First-principles data

## Mo4Co3Ir (#25)
SCAN+rVV10 results
calculated band gap Eg: 0.0 eV

## Ta3VCo2 (#42), +0.5% uniaxial strain along [001]
HSE06 hybrid DFT results
calculated band gap Eg: 0.0 eV

## Pb4MnSe2Te3 (I4mm)
TASK results
remark: not the ground state
calculated band gap Eg: 1.3 eV

## TiNBr (titanium nitride bromide) (#166), +0.75% biaxial strain in the (0001) plane
GW (G₀W₀@HSE06) results
calculated band gap Eg: 1.8 eV

## LaAu2Li2 (#139)
HSE06 hybrid DFT results
calculated band gap Eg: 0.0 eV

## Co2MnAl4 (#107)
DFT (PBEsol) results
remark: not the ground state; doubtful
calculated band gap Eg: 0.0 eV

## C2H6Cd (#14), at 6 GPa
HSE06+D3(BJ) results
calculated band gap Eg: 4.8 eV

## Ta4N5 (I4/m), -2% biaxial strain in the (100) plane
MS1 results
calculated band gap Eg: 0.0 eV

## Li8WSe3O16 (P2)
evGW0@PBEsol results
calculated band gap Eg: 5.5 eV

## chalcopyrite CuBSe2 (#122), +1% biaxial strain in the (100) plane
r2SCANh results
calculated band gap Eg: 2.4 eV

## BaEuAg2Cu2Ge4 (C222), -1% uniaxial strain along [001]
HISS results
calculated band gap Eg: 0.0 eV

## Nb (niobium) (#227)
HSEsol results
calculated band gap Eg: 0.0 eV
experimental value: Nb (Im-3m): band gap = 0 eV (a metal, no gap)

## SrCuSeF (#129), -1.5% biaxial strain in the (001) plane
r2SCAN meta-GGA results
calculated band gap Eg: 1.8 eV
experimental value: SrCuSeF (P4/nmm): optical gap = 2.8 eV (at an unstated temperature, by optical transmission, on a film)

## TiMoRuCo3 (#160)
MGGAC results
calculated band gap Eg: 0.0 eV

## Co2AgCuAl6 (#156), at 3 GPa
HSE06 hybrid DFT results
calculated band gap Eg: 0.0 eV

## SnTe2 (tin ditelluride) (#186), -3% biaxial strain in the (0001) plane, other dimensions held
LDA (VWN) results
calculated band gap Eg: 0.0 eV

## Hf3Pt2NiAl3 (#189), +1.6% uniaxial strain along [0001]
MS-PBEl results
calculated band gap Eg: 0.0 eV

## Au2InGaS4 (#17)
HSE06 hybrid DFT results
calculated band gap Eg: 0.6 eV

## rutile VO2 (P42/mnm), -1.2% uniaxial strain along [110]
r2SCAN meta-GGA results
calculated band gap Eg: 0.0 eV
experimental value: unstrained VO2 (phase not stated): band gap = 0.6 eV (insulating phase)

## ordered GaP0.5As0.5 (#8)
evGW0@r2SCAN results
calculated band gap Eg: 2.1 eV
experimental value: GaP0.5As0.5 (alloy, F-43m): band gap = 2.0 eV (300 K)

## AgC2N3 (silver dicyanamide) (#63)
DD-r2SCANH results
calculated band gap Eg: 5.1 eV

## rutile lead dioxide, +1.5% shear strain between [001] and [110]
HSE06 hybrid DFT results
calculated band gap Eg: 0.0 eV
experimental value: unstrained PbO2 (β, P42/mnm): optical gap = 1.7 eV

## ZrSn2S4Se2 (Cm), +1.6% uniaxial strain along [010]
CAM-B3LYP results
calculated band gap Eg: 3.9 eV

## Y5N3O3 (Pmm2)
evGW0@r2SCAN results
calculated band gap Eg: 3.4 eV

## Cs2UO2Cl4 (dicesium uranyl tetrachloride) (#12), +2.25% biaxial strain in the (001) plane, other dimensions held
DD-RSH-CAM results
calculated band gap Eg: 7.2 eV

## SrPb2SnTe3S (Pm)
HLE17 results
calculated band gap Eg: 1.3 eV

## Bi2SeO6 (#68)
WC results
calculated band gap Eg: 2.1 eV

## Fe5CoPd2Ni2 (#123), -2% biaxial strain in the (001) plane
HISS results
calculated band gap Eg: 0.0 eV

## Fe6Ga2N (#225)
HSE06 hybrid DFT results
calculated band gap Eg: 0.0 eV

## NbSnPtTe6 (R3)
r2SCAN+rVV10 results
calculated band gap Eg: 0.0 eV

## CdWF6 (#148)
HSE06 hybrid DFT results
calculated band gap Eg: 0.9 eV

## Zr2GeBiTe2 (#115)
MS-PBEl results
calculated band gap Eg: 0.0 eV